crystal  symmetry  system  functional  remark  calculated Eg [eV]  experimental value
selenium (Se)  P3121  -  DFT (LDA)  -  0.39  band gap = 1.79 eV
GeO2  I-4m2  -  vdW-DF3-opt1  -  3.74  GeO2 (rutile, P42/mnm): band gap = 4.68 eV (10 K, optical absorption)
hexagonal CsMgCl3  P63/mmc  -  DFT-HSE06  -  6.58  band gap = 8.5 eV
Rb4Au2HCl  P2/m  -  DFT (LDA)  -  2.18  -
Y2Sc6N  Fm-3m  -  DFT-HSE06  -  0.00  -
GaCo2Nb  I4/mmm  -  HSE03  -  0.00  -
Cd2SnGeP4  I-4  -  DFT-PBEsol  -  0.59  -
Pt3MgS8  R-3m  -  HSE06+D3(BJ)  -  0.00  -
ordered In0.625Ga0.375P  R3m  -  DFT-HSE06  -  1.45  -
titanium trialuminide (TiAl3)  Pmmm  in the unit cell of NiAl3  optB88-vdW  -  0.00  unstrained TiAl3 (phase not stated): band gap = 0 eV (metallic, no gap)
CuCs5SbAs  R3m  -  rev-vdW-DF2  -  0.69  -
Al4GaInN2As4  Cm  -  AM05  -  0.00  -
PbHgSe2  P-4m2  -  DFT-HSE06  -  0.76  -
AgNa4I5  Immm  -  DFT-HSE06  -  3.46  -
ordered Si0.5Ge0.5  P3m1  at 6 gigapascals  DFT (LDA)  -  0.29  Si0.5Ge0.5 (alloy, amorphous): optical gap = 1.43 eV (film, hydrogenated a-Si,Ge:H, about 50 at.% Ge, magnetron sputtered, Tauc plot)
InSc2YN4  I-4m2  (001) biaxial strain, ε∥ = -2.4%, ε⊥ = 0  DFT-PBEsol  -  0.59  -
TiSiC2  R3m  under uniaxial strain of +0.5% in the [0001] direction  WC  -  1.21  -
Sn4Cu3  C2/m  applied [100]–[010] shear of +3.38%  r²SCAN+D3(BJ)-ATM  -  0.00  -
NbLa2AsO8  I-4m2  -  revM11  -  11.64  -
Co5Al4Pb  P4/mmm  -  DFT-HSE06  -  0.00  -
calcium ruthenium trioxide (CaRuO3)  Cmcm  -  HSE03  doubtful: a missing or small moment may come from starting with too little spin, or none  0.00  CaRuO3 (Pnma): band gap = 0 eV (a metal, no gap)
phosphorus (P)  Amm2  -1% (001) biaxial strain  DFT (LDA)  -  0.66  unstrained P (black phosphorus (orthorhombic), Cmce): band gap = 0.33 eV (4.4 K, scanning tunneling spectroscopy)
Al3AuLa2CaGe2  Amm2  -  DFT-HSE06  -  0.00  -
CuPdIrTi  F-43m  -  vdW-DF2  -  0.00  -